Simulation summary

* Ga₄V₅ (space group I4/mmm), biaxially strained by +2.25% in the (001) plane: DFT (PBEsol) volume per atom 14.2 Å³ per atom
* Al₂ScP₆ (space group P6/mmm): DFT-LDA volume per atom 17.1 Å³ per atom
* NaLuTe2 (space group R-3m): DFT (PBEsol) volume per atom 29.7 Å³ per atom
* Zn₂Cd₂MgO₅ (space group C222): MACE-MPA-0 (machine-learned potential) volume per atom 14.1 Å³ per atom
* PbCa₂Cl₆ (space group P-31m): DFT-LDA volume per atom 26.7 Å³ per atom
* C10H10F4N2Pt (space group C2/m): rVV10 volume per atom 9.6 Å³ per atom
* ZrSnSe₃Te (space group Pm): r2SCAN+rVV10 volume per atom 28.1 Å³ per atom
* Cu₆NiCo (space group P4/mmm): PET-OMat-S (machine-learned potential) volume per atom 11.6 Å³ per atom
* C3H9ClGe (space group P21/m), at 4 GPa: r2SCAN+D3(BJ) volume per atom 8.5 Å³ per atom
* CdGePAs (space group C2): PET-OMAD-S (machine-learned potential) volume per atom 23.5 Å³ per atom
* AuCu₂Ag₅ (space group Amm2): DFT (r2SCAN) volume per atom 16.0 Å³ per atom
* Zn₅Cd₃Se₄Te₄ (space group R3m), [0001] axis strained uniaxially by -1.5%: PET-OMAD-S (machine-learned potential) volume per atom 27.2 Å³ per atom
* Cu₄Sb₆N₁₂O (space group I-43m): DFT (r2SCAN) volume per atom 15.4 Å³ per atom
* Sc₅As₄Te (space group Immm): BEEF-vdW volume per atom 21.8 Å³ per atom
* NiAu₅P (space group P4/mmm): vdW-DF3-opt1 volume per atom 16.7 Å³ per atom
* SnSi4Ge5 (space group Imm2): DFT (r2SCAN) volume per atom 22.7 Å³ per atom
* NiCe (space group Cmcm), [010] axis strained uniaxially by +1%: DFT (PBEsol) volume per atom 19.1 Å³ per atom
* Au₃Ir₃Mo₂ (space group Pmmn): DFT (r2SCAN) volume per atom 15.7 Å³ per atom
* cubic LaAlO3 (space group Pm-3m): DFT-LDA volume per atom 10.5 Å³ per atom [expt.: volume = 11.08 Å³/atom (diffraction)]
* Nb₂HfN (space group P4/nmm): DFT (r2SCAN) volume per atom 15.1 Å³ per atom
* C3H12GaN (space group R3m): HSE06+D3 volume per atom 9.3 Å³ per atom [expt.: volume = 9.78 Å³/atom (150 K, diffraction)]
* Ti₄Si₂SnPb (space group P2/m): DFT (PBEsol) volume per atom 18.5 Å³ per atom
* LiAs₃O₈ (space group C2/m): DFT (r2SCAN) volume per atom 11.5 Å³ per atom
* Fe7Ni2 (space group P-3m1), +3.6% biaxial strain in the (0001) plane: PET-OMat-S (machine-learned potential) volume per atom 12.1 Å³ per atom
* gamma-PbCsI₃: SevenNet-0 (machine-learned potential) volume per atom 49.4 Å³ per atom [expt.: volume = 44.51 Å³/atom (295 K, diffraction)]
* CdAgCuGeSe₂Te₂ (space group P1): PET-MAD-S 1.6 (machine-learned potential) volume per atom 27.4 Å³ per atom
* KFr₃BrCl₃ (space group Amm2): r2SCAN+rVV10 volume per atom 42.0 Å³ per atom
* GeSb4Se7 (space group P-3m1), at 4 GPa: r2SCAN+rVV10 volume per atom 24.3 Å³ per atom
* Hg2SnS2Te (space group I4/mmm): DFT (PBEsol) volume per atom 24.1 Å³ per atom
* IrBiSe (space group P213), -1.6% uniaxial strain along [111]: DFT (PBEsol) volume per atom 20.7 Å³ per atom
* In₂AlCu₃Pt₆ (space group C2/m): DFT (r2SCAN) volume per atom 14.9 Å³ per atom
* ZrGe (space group Pnma), biaxially strained by -0.75% in the (001) plane: CHGNet 0.3.0 (machine-learned potential) volume per atom 18.9 Å³ per atom